DFT results

- Pb₄Sn₂S₃Te₃ (space group P3m1), Li dopant on a Sn site (Li_{Sn}) (next to 3 S and 3 Te), 1 in 6: r²SCAN unit cell dimension a 4.341 Å, unit-cell parameter c 21.67 Å, mean dopant–neighbour distance over the 6 closest atoms 2.983 Å, relative change in mean atomic volume -1.098 %
- Ni3GeSi2 (space group P21/m), neutral Ge-on-Ni antisite (next to 1 Ge, 4 Ni and 5 Si), 24-atom cell: r2SCAN+rVV10 density of states within about 0.4 eV of the Fermi energy 0.400 states/eV per atom
- MgCd₂Te₃ (space group P2₁), neutral missing Cd atom (v_{Cd}) (site 1 of 2), 24-atom cell: AM05 (remark: doubtful: the moment doesn't fit the electron count, so bands are partly filled on this k-mesh) total magnetization of the cell 0.936 μB, largest atomic spin magnetic moment 0.118 μB
- tetradymite-type Sb2SeTe2 (space group R-3m): r2SCAN+rVV10 unit cell dimension a 4.198 Å, unit-cell parameter c 30.45 Å [experiment: a = 4.188, c = 29.937 Å (302 K, diffraction)]
- Zr₄N₅ (space group C2/m), neutral missing Zr atom (v_{Zr}) (site 1 of 2), 27-atom cell: TASK density of states within about 0.4 eV of the Fermi energy 0.346 states/eV per atom
- Hf₂ZrSnS₈ (space group C2/m), 2D sheet, 3 layers: LDA VBM depth below vacuum 6.56 eV
- NaMg₂AlSe₄ (space group I4̄2m): PET-MAD-S 1.6 (machine-learned potential) stiffness matrix element C44 24.25 GPa, Poisson's ratio νH in the Hill approximation 0.341, speed of sound (longitudinal, polycrystalline) 4.371 km s⁻¹, S-wave velocity of the polycrystalline material 2.147 km s⁻¹, elastic-constant Debye temperature TD 241.0 K
- HfRh2Co (space group P4/mmm), neutral Hf-on-Co antisite, 32-atom cell, from the pure elements: r2SCAN+rVV10 (remark: doubtful: it includes the strain energy of another functional's geometry) E_form -1.16 eV
- Cs₂BrClF₂ (space group I4mm), neutral missing Br atom (v_{Br}), 30-atom cell, from the pure elements: GGA-PBEsol E_form 1.43 eV
- Fe5RhPt2 (space group I4/mmm), Ru substituting for Rh, 1 in 4: r²SCAN density of states within about 0.4 eV of the Fermi energy 0.844 states/eV per atom, spin polarization P close to the Fermi level -48.26 %, total magnetization of the cell 64.96 μB, largest atomic spin magnetic moment 3.041 μB
- Ti₅GaSb₂ (space group I4/mcm), neutral missing Ga atom (v_{Ga}), 32-atom cell, from the pure elements: HSE (remark: doubtful: it includes the strain energy of another functional's geometry) E_form 3.65 eV
- MgO₈Cl₂ (space group P2₁/c), S dopant on a Cl site (S_{Cl}), 1 in 8: r2SCAN+D3(BJ)-ATM total magnetization of the cell 1 μB, largest atomic spin magnetic moment 0.500 μB